DFT results

* Mn2Co2N (space group P4/mmm), +2% equibiaxial strain in (110), other strain components zero: WC net magnetic moment μ 1.35 μ_B/atom
* Fe2Co3Pt3 (space group Pmmm), in the unit cell of Fe2Co3Au3: DFT-PBE net magnetic moment μ 1.55 μ_B/atom
* germanium(IV) oxide (space group I-4m2): PBEsol+D3(BJ) ΔH_f -1.69 eV/atom [lab value: GeO2 (phase not stated): formation enthalpy = -580 kJ/mol (298 K)]
* CaMg2Bi2 (space group P-3m1), +1.5% [0001] uniaxial strain: HSE06@PBE computed band gap 1.18 eV
* NbRu (space group P-6m2), in the unit cell of MoRu: DFT-PBEsol N(E) within ~0.2 eV of E_F 1.036 states/eV per atom, average Fermi velocity 4.630 10⁵ m/s
* Pb3SSe2 (space group P-3m1): DFT-PBEsol bulk modulus B_0 54 GPa
* Ba2BiTaO6 (space group R-3), (10-10) in-plane biaxial strain of -1.5%: DFT-PBE computed band gap 2.30 eV [lab value: Ba2BiTaO6 (R-3): band gap = 3.2 eV (film, 40 nm, optical absorption)]
* GeGa2Te4 (space group I-4m2): DFT-PBE N(E) within ~0.2 eV of E_F 0.580 states/eV per atom
* Hg2Zn4Se3Te3 (space group P3m1): DFT (LDA) (remark: doubtful) Hill shear modulus 16.38 GPa, Young's modulus (Voigt–Reuss–Hill average) 45.32 GPa, elastic stiffness c11 82.50 GPa, elastic stiffness c12 57.43 GPa, elastic stiffness c13 48.58 GPa, elastic stiffness c33 113.7 GPa
* ordered Cd0.5Zn0.5S (space group P-4m2): MACE-MPA-0 (machine-learned potential) average volume per atom 23.0 Å^3/atom
* WSSe, ultrathin sheet: PET-OMAD-S (machine-learned potential) lowest zone-centre optic mode frequency (negative when imaginary) 195.5 cm⁻¹
* dibismuth tritelluride, ultrathin sheet: HSE06@PBE computed band gap 1.46 eV
* FeNiB (space group Fmmm): DFT-PBE net magnetic moment μ 0.66 μ_B/atom
* W3MoSe6Te2 (space group Pmm2): PET-OMat-S+D3(BJ) (machine-learned potential) lowest zone-centre optic mode frequency (negative when imaginary) 22.24 cm⁻¹
* Zn2TiGeO6 (space group R3): MACE-MPA-0 (machine-learned potential) Hill shear modulus 42.83 GPa, Young's modulus (Voigt–Reuss–Hill average) 118.0 GPa, elastic stiffness c11 296.0 GPa, elastic stiffness c12 146.0 GPa, elastic stiffness c13 88.43 GPa, elastic stiffness c33 233.6 GPa
* EuCa2InN3 (space group Cmcm): PBE+U average volume per atom 18.0 Å^3/atom
* WTaS2Te2, ultrathin sheet: DFT-PBE (remark: doubtful: it includes the strain energy of another functional's geometry) ΔH_f -0.52 eV/atom
* HgZn3Se2Te2 (space group P3m1), (0001) in-plane biaxial strain of +1.5%: HSE06+D3(BJ) computed lowest direct bandgap 0.481 eV
* tetragonal LLTO (LiLaTi2O6): MACE-MPA-0 (machine-learned potential) Hill shear modulus 87.01 GPa, Young's modulus (Voigt–Reuss–Hill average) 226.5 GPa, elastic stiffness c11 331.5 GPa, elastic stiffness c12 101.3 GPa, elastic stiffness c13 133.2 GPa, elastic stiffness c33 314.6 GPa
* AuCuSn2 (space group R-3), (0001) in-plane biaxial strain of +2%: PET-MAD-S 1.6 (machine-learned potential) average volume per atom 21.4 Å^3/atom
* VReIrPt (space group Pmm2): LAK (remark: doubtful: it includes the strain energy of another functional's geometry) ΔH_f -0.45 eV/atom
* ordered Hf0.5Zr0.5S2 (space group P-3m1), +4.5% equibiaxial strain in (0001), other strain components zero: GW (G₀W₀@PBE) computed lowest direct bandgap 2.292 eV
* Ca2GaVO6 (space group P21/c), in the unit cell of Ca2InVO6: DFT-PBE (remark: doubtful) direction-averaged hole mass m_h (harmonic mean) 2.738 m0
* TiGeO4 (space group Cmmm): MACE-MPA-0 (machine-learned potential) Hill shear modulus 111.4 GPa, Young's modulus (Voigt–Reuss–Hill average) 279.2 GPa, VRH Poisson's ratio 0.253, isotropic aggregate V_P 8.211 km s⁻¹, transverse acoustic velocity v_T in polycrystalline form 4.720 km s⁻¹, Debye temperature derived from elastic moduli 719.4 K
* HfWNb2O8 (space group Cmm2): DFT-HSE06 computed band gap 0.00 eV
* metallic silver (space group Fm-3m): SevenNet-l3i5 (machine-learned potential) Hill shear modulus 21.59 GPa, Young's modulus (Voigt–Reuss–Hill average) 60.13 GPa, elastic stiffness c11 111.1 GPa, elastic stiffness c12 84.26 GPa, elastic stiffness c44 29.72 GPa [lab value: shear modulus = 30.3 GPa (293 K, isotropic aggregate), Young's modulus = 76 GPa (fcc, 293 K), C11 = 124 GPa (single crystal, 300 K), C12 = 97.3 GPa (0 K, adiabatic), C44 = 46 GPa (single crystal, 300 K)]
* VNCl (space group Cmmm): PBEsol+U net magnetic moment μ 0.33 μ_B/atom
* CuBiO2 (space group P4mm): HSEsol computed band gap 0.00 eV
* Cs2NaBiF6 (space group P4/mmm): DFT-PBEsol ΔH_f -2.59 eV/atom
* ThSbSe (space group P4/nmm): DFT-r2SCAN ΔH_f -1.46 eV/atom
* MnCdTe2 (space group R3m), at 0.5 GPa: DFT-PBEsol (remark: not the ground state) volumetric change -1.121 %
* NbGaP (space group P-62m): MACE-MPA-0 (machine-learned potential) Hill shear modulus 24.99 GPa, Young's modulus (Voigt–Reuss–Hill average) 71.09 GPa, elastic stiffness c11 224.6 GPa, elastic stiffness c12 192.3 GPa, elastic stiffness c13 98.69 GPa, elastic stiffness c33 187.6 GPa